Computed values

Q: What does r2SCAN+D3(BJ) give for AlOCl (aluminum oxychloride) in Pmmn, orthorhombic?
A: The V/N is 14.6 A^3/atom.
Experiment gives it a volume of 16.71 Å³/atom (diffraction).

Q: What does r2SCAN meta-GGA give for NbMo2 in Cmmm?
A: The theoretical density is 9.656 g/cm³, the avg. NN distance rNN is 2.746 Å, the lattice constant a is 4.527 Å, the unit cell dimension b is 13.55 Å, the c lattice constant is 3.194 Å and the ⟨dNN⟩ (Nb site, 8-fold coordination) is 2.776 Å.

Q: What does rVV10 give for SiS in Cmc21 (+1% biaxial strain in the (010) plane)?
A: The longest S bond length in the first coordination shell is 2.187 Å and the strain perpendicular to the (010) plane is -0.992 %.

Task: estimate the DFT-LDA result for MoBr6 in R-3, rhombohedral.
Answer: minimum optical phonon frequency ω_min at the Γ point (imaginary modes negative) 53.16 cm^-1

Task: estimate the BEEF-vdW result for ordered Zn0.5Hg0.5Se in P-4m2, tetragonal.
Answer: V/N 27.7 A^3/atom

Task: estimate the r2SCAN+rVV10 result for Ni4AuSn3 in P4/mmm, tetragonal (on the lattice of Ni4AuGa3).
Answer: electronic DOS in a window of about ±0.2 eV centered on the Fermi energy 0.349 states/eV per atom

Q: What does rev-vdW-DF2 give for WZ indium arsenide?
A: The minimum optical phonon frequency ω_min at the Γ point (imaginary modes negative) is 45.86 cm^-1.

Q: What does r2SCAN meta-GGA give for MgZn5SSe5 in Pm, monoclinic?
A: The lattice constant a is 6.946 Å, the unit cell dimension b is 4.001 Å, the c lattice constant is 9.813 Å, the theoretical density is 4.737 g/cm³, the avg. NN distance rNN is 2.426 Å and the angle β between the conventional lattice vectors a and c is 90.06 degrees.

Q: What does PET-OMAD-S (machine-learned potential) give for Ag5Sn in R32 (+2.4% biaxial strain in the (10-10) plane)?
A: The strain-induced change in total energy is 7.336 meV/atom and the ⟨σ∥⟩ (tension positive) is 2.913 GPa.

Task: estimate the HSE06 hybrid DFT result for NaMg4Sb3 in P4/mmm, tetragonal (at 2 GPa).
Answer: calculated minimum direct band gap 1.181 eV

Task: estimate the r2SCAN meta-GGA result for CsBr (cesium bromide) in P6_3/mmc, hexagonal (started as wurtzite).
Answer: energy per atom referenced to the CsCl-type structure 64.86 meV/atom

Task: estimate the rVV10 result for Hf3SSe4Te in P3m1 (-0.5% uniaxial strain along [11-20]).
Answer: electronic DOS in a window of about ±0.2 eV centered on the Fermi energy 0.202 states/eV per atom, strain-induced change in total energy 0.234 meV/atom and uniaxial tensile stress (negative in compression) -0.469 GPa